First-principles data

Compound  Symmetry  System  measured  Theory  Remark  Volume [Å³ per atom]
TiRuAuPt  Pmmm, No. 47  -  -  PBEsol  -  15
TiSi6C7  R3m, No. 160  -  -  PBEsol  -  11
Mn5Si  Cmmm  -  -  PBEsol  -  11
cesium peroxide (CsO)  Cmce, No. 64  -  CsO (Immm): volume 26.11 Å³/atom (diffraction)  PBEsol  -  25
LiYAuAl  F-43m, No. 216  -  -  MACE-MPA-0 (machine-learned potential)  -  19
zinc-blende Si0.5Ge0.5  F-43m, No. 216  +1% biaxial strain parallel to (111)  -  PBEsol  -  22
In3AlP3N  Pmm2  -  -  r²SCAN+SOC  -  21
TiTa4  R-3m, No. 166  -  -  LDA  -  17
TaTi2SiC4  P3m1, No. 156  -2.4% strain applied along the [0001] axis  -  HSEsol  -  12
Sn7SSe5Te  R3m, No. 160  -  -  PBEsol  -  27
Au6Sn2BiSb3  Amm2, No. 38  -  -  MACE-MPA-0 (machine-learned potential)  -  24
zirconium disilicide (ZrSi2)  P6422, No. 181  -  ZrSi2 (Cmcm): volume 16.79 Å³/atom (diffraction)  rSCAN  -  17
Mg2CdHgTe4  P3m1, No. 156  +1% biaxial strain parallel to (0001)  -  HSE06  -  35
Mg2HfO4  Pbam, No. 55  -  -  r2SCAN  -  11
ilmenite-type sodium niobate  R-3, No. 148  -  volume 12.83 Å³/atom (diffraction)  PBEsol  -  13
Mg5S3Se2  Cm  -1.2% biaxial strain in the (001) plane  -  PET-OMAD-S (machine-learned potential)  -  24
NbMoB2  Pmc21  -  -  HSE06  -  11
Pb4SSe2Te  P2/m  -1.6% biaxial strain in the (001) plane  -  r2SCAN  -  30
MgSnSi2Sb4  I-4, No. 82  -  -  LDA  doubtful: it relaxed to a cell whose proportions differ from the given one's by over 8%  30
Ba2Ca4Sr3Mg3  C2/m, No. 12  -  -  PBEsol  -  41
Ta4CN3  Pm, No. 6  -  -  TM  -  12
Cd8S6SeTe  R3m, No. 160  +2% strain applied along the [0001] axis  -  r2SCAN  -  27
Cu3In2Te2  R-3m, No. 166  -  -  r2SCAN  -  22
CaPtAl  P-62m  -  CaPtAl (Pnma): volume 19.82 Å³/atom (293 K, diffraction)  vdW-DF-cx  -  19